Computed values

crystal; symmetry; case; theory; remark; result; expt.
(110) Mn3Fe3Ni4 surface; P4/mmm; 6.9 Å thin film; HSE06; -; calculated band gap 0.00 eV; -
(010) CaAgGe2 surface; P2_1/m; 8.5 Å thin film; LDA; -; density of states within about 0.2 eV of the Fermi level 0.435 states/eV per atom; -
(11-20) LuAuSi surface; P-6m2; 6.4 Å thin film; HSE06; doubtful; work function 4.24 eV; -
TiCo4Al3; I4/mmm; -; TM; -; "density of states within about 0.4 eV of the Fermi level 0.449 states/eV per atom; spin polarisation near the Fermi level 57.44 %; largest spin moment on one atom 0.406 μB"; -
RhAg2In; P4/mmm; V_Rh× defect, 32 atoms per supercell, pure elements as reference; r2SCAN; -; formation energy 0.87 eV; -
BaPdSi; P2_13; -; MS-B86bl; doubtful: it includes the strain energy of another functional's geometry; formation energy -0.70 eV/atom; -
BaPtSi3; I4mm; -; r2SCAN; -; density of states within about 0.4 eV of the Fermi level 0.311 states/eV per atom; -
Sc2PdAu; P4/mmm; Lu_Sc defect, substituted fraction x = 1/16; HSE12s; -; density of states within about 0.4 eV of the Fermi level 0.529 states/eV per atom; -
stannite Cu2CdSnSe4; I-42m; Ni_Sn defect, substituted fraction x = 1/4; HSE06; -; "calculated gap between filled and empty levels 0.000 eV; net spin moment of the cell 2 μB; largest spin moment on one atom 1.440 μB"; -
ordered Cd0.8Hg0.2O; C2/m; N_O defect (next to 6 Cd), substituted fraction x = 1/15; r2SCAN; -; substitution energy 4.78 eV; -
CsCd2BO3Cl2; R32; -; PBEsol; -; formation energy -1.71 eV/atom; -
NbWS2Te2; -; V_W× defect in a sheet, 36 atoms per supercell; r2SCAN+SOC; -; density of states within about 0.4 eV of the Fermi level 0.401 states/eV per atom; -
MoBiO4; Pnc2; -; PET-OMat-S (machine-learned potential); -; volume 13.7 Å³/atom; -
ZrTiMoCu; F-43m; Cr_Ti defect, substituted fraction x = 1/8; HSE06; -; "density of states within about 0.4 eV of the Fermi level 0.590 states/eV per atom; spin polarisation near the Fermi level 8.38 %; largest spin moment on one atom 3.521 μB"; -
SiSSe; P-1; Cl_S defect, substituted fraction x = 1/12; r2SCAN+D3(BJ); -; "lattice constant a 6.189 Å; lattice constant b 6.832 Å; lattice constant c 7.623 Å; mean distance from the doped site to its 2 nearest neighbours 2.583 Å; change in volume per atom 2.363 %"; -
InAsSnS; R3m; -; r2SCAN; -; density of states within about 0.4 eV of the Fermi level 0.129 states/eV per atom; -
wurtzstannite Cu2ZnSiSe4; -; As_Zn defect, substituted fraction x = 1/4; r2SCAN; -; "net spin moment of the cell 1 μB; largest spin moment on one atom 0.370 μB"; -
Ba6Se3S2; C2; -; r2SCAN; -; volume 38.5 Å³/atom; -
(100) ordered CdSn0.5Ge0.5As2 surface; I-4; 9.0 Å thin film; r2SCAN; -; calculated band gap 0.70 eV; -
Mn2As; F-43m; (110) surface, 5.8 Å film; LDA; doubtful: it includes the strain energy of another functional's geometry; surface energy 2.24 J/m2; -
Pt2Te; P63/mmc; (11-20) surface, 7.8 Å film; r2SCAN; -; "mean distance to the nearest neighbour 2.599 Å; distance between the film's outermost nuclei 6.116 Å; shortest distance between two atoms 2.540 Å"; -
CoGa2; Fddd; -; PBEsol; -; "density of states within about 0.4 eV of the Fermi level 0.719 states/eV per atom; shear modulus (Hill average) 49.32 GPa; Young's modulus (Hill average) 130.7 GPa; Poisson's ratio (Hill average) 0.325; longitudinal speed of sound in a polycrystal 4.874 km/s; transverse speed of sound in a polycrystal 2.483 km/s"; -
V4Cr; R-3m; -; PBEsol; -; "elastic constant C33 272.3 GPa; elastic constant C44 74.42 GPa; Poisson's ratio (Hill average) 0.412; longitudinal speed of sound in a polycrystal 6.248 km/s; transverse speed of sound in a polycrystal 2.417 km/s; elastic Debye temperature 351.4 K"; -
SnSeS; -; 2D sheet; r2SCAN; -; electron affinity 5.29 eV; -
Pt2Cu2Al; R-3m; V_Al× defect, 35 atoms per supercell, pure elements as reference; PET-OMat-S (machine-learned potential); -; formation energy 1.17 eV; -
Ti2Ag; I4/mmm; Pd_Ag defect, substituted fraction x = 1/9; PET-OMat-S (machine-learned potential); -; substitution energy -0.94 eV; -
Pt2ZnGa2; -; (100)-oriented film, thickness: approx. 14 Å, indexing: ordered cell, substitution: Sn for outermost Ga; LDA; -; work function 4.77 eV; -
SrAl4O7; C2/c; Zr_Al defect (site 1 of 2), substituted fraction x = 1/8; LDA; -; net spin moment of the cell 0.945 μB; -
La6NiSn2; Fm-3m; (111) surface, 17.6 Å film; SG4; -; work function 2.67 eV; -
CrIr5; Amm2; -; r2SCAN; -; density of states within about 0.4 eV of the Fermi level 0.874 states/eV per atom; -
chalcopyrite AgAlS2; -; -; DD-r2SCANH; -; "calculated widest gap near the Fermi level 3.778 eV; calculated gap between filled and empty levels 3.778 eV"; band gap 3.13 eV (single crystal, room-temperature gap)
Nb2VW; P4/mmm; v_Nb× defect, 32 atoms per supercell; r2SCAN; "not the ground state; doubtful"; density of states within about 0.4 eV of the Fermi level 1.185 states/eV per atom; -